formula  symmetry  case  theory  result  experimental value
triclinic AgSi₂₉N₄₀(010) slab  #1  -  r2SCAN  surface formation energy 2.14 J/m^2  -
monoclinic CaGe₄O₉  #5  neutral vacant Ge site, Ge-rich limit  r2SCAN  formation energy E_f 9.27 eV  -
luzonite-type InGa₃P₄  -  -  HSE06  theoretical band gap 2.05 eV  -
tetragonal Ca₃Al₂O₆  #139  -  derived from HSE06, and from the study of doping limits (r2SCAN, against HSE06's band edges)  energy difference between the n-type and p-type doping limits 3.22 eV  -
Cd2OTe  I-42d  -  HSE06  theoretical band gap 0.45 eV  -
MgZrF6  Fm-3m  gap: HSE06, wavelength: 589, thickness: 500  r2SCAN with independent particles and HSE06's gap  polarization-dependent absorption edge shift 0.00 eV; α(589 nm) 0.00 per μm; photovoltaic efficiency limit for an absorber thickness of 500 nm 0.0 %; high-frequency dielectric constant ε∞ in the independent-particle approximation 1.95; constringence 81.8  -
rhombohedral Y₃Cu₂Al₇(0001) slab  #166  -  r2SCAN  r2SCAN molecular adsorption energy of H₂ -0.20 eV  -
monoclinic LiZr₂(PO₄)₃  #14  -  r2SCAN+rVV10  volume per atom 13.5 A^3/atom  volume 13.55 Å³/atom (diffraction)
cubic Sc₃SbTe₃  #214  O interstitial  r2SCAN+rVV10  binding energy Eb of one inserted O atom 2.62 eV; relaxation volume of one O interstitial 14.4 Å^3; net cell magnetic moment change ΔM for one added O atom 0.00 Bohr magnetons  -
monoclinic LaBi₃Te₆  #11  -  r2SCAN  E_f -0.65 eV/atom  -
MoCo2B4  Immm  -  r2SCAN  bulk modulus K 322 GPa  -
LiBaP  P63/mmc  (10-10) surface  r2SCAN  surface formation energy 0.56 J/m^2  -